Simulation summary

Ag2ZnSnTeS3 (Cm, monoclinic) by r²SCAN+rVV10 => theoretical band gap 0.33 eV
orthorhombic SiAs2 by DD-r²SCANH with spin-orbit coupling => theoretical band gap 1.66 eV
BeP2 (C2/c, monoclinic) by HSE06 hybrid DFT => theoretical band gap 1.56 eV
Hf2ZrN4 (I-42d) by HSE06 hybrid DFT => theoretical band gap 1.77 eV
Hf3SbN (Cmcm, orthorhombic) by r2SCAN meta-GGA => theoretical band gap 0.00 eV
alpha-CuV2O6 (P-1, triclinic) by HSE06 hybrid DFT => theoretical band gap 3.17 eV
SrSiO3 (Pm-3m, cubic) by DD-r²SCANH with spin-orbit coupling => theoretical band gap 6.29 eV
CuIn2PS2 (I-4m2, tetragonal) by HSE06 hybrid DFT => theoretical band gap 0.99 eV
Ti3W13 (Pm-3m) by r2SCAN meta-GGA => theoretical band gap 0.00 eV
Y3C2 (P-3m1, trigonal) by r2SCAN meta-GGA => theoretical band gap 0.00 eV
BaNi2Sn2 (C2/m, monoclinic) by r2SCAN meta-GGA => theoretical band gap 0.00 eV
Bi4O7 (P-1, triclinic) by HSE06 with spin-orbit coupling => theoretical band gap 2.14 eV [observed: band gap 1.89 eV (optical gap quoted from earlier work)]